formula	symmetry	system	functional	remark	result	measured
BaAlSi	P-6m2	Ca substituting for Ba, 1 in 8	optB88-vdW	doubtful: it includes the strain energy of another functional's geometry	substitution energy 0.40 eV	-
Cs2SnGeBr6	P4/mmm	-	PBE+D3	-	calculated band gap 0.26 eV	Cs2SnGeBr6 (alloy, Pm-3m): band gap 1.9 eV (diffuse reflectance)
3R-MoSe2	-	two-dimensional crystal, 4-layer stack	PBE0@PBE	doubtful	ionization potential 5.49 eV	-
CdSc2O4	R3m	-	MACE-MPA-0 (machine-learned potential)	-	formation enthalpy -2.89 eV atom⁻¹	-
TiSn2S6	P-3m1	V substituting for Ti, 1 in 4	PBE+D3(BJ)	-	substitution energy 1.83 eV	-
CoNiGeSi	P21	(001) surface, 4.6 Å film	DFT (LDA)	-	workfunction 4.69 eV	-
GaAl4As4P	I-4	-	PBE+D3(BJ)	doubtful: it includes the strain energy of another functional's geometry	formation enthalpy -0.44 eV atom⁻¹	-
BaSrTi2O6	Amm2	neutral native O interstitial, 30-atom simulation cell	DFT-PBE	-	max. displacement of host atoms 0.956 angstrom	-
anti-CdI2-type Ta2C	-	neutral C-site vacancy, C-rich limit, 27-atom supercell	PET-OMat-S (machine-learned potential)	-	ΔEf 2.82 eV	-
YInN2	P4/nmm	(1 0 0) facet, film 6.9 angstroms in thickness	DFT-PBEsol	-	calculated Eg (direct) 0.258 eV	-
In2Ga2AsP3	R3m	neutral As-site vacancy, 32-atom host supercell, chemical potentials taken from the elemental phases	MACE-MPA-0 (machine-learned potential)	-	ΔEf 1.28 eV	-
NbSnS2Se2	Pm	two-dimensional crystal, 2-layer stack	r²SCAN+rVV10	-	workfunction 5.56 eV	-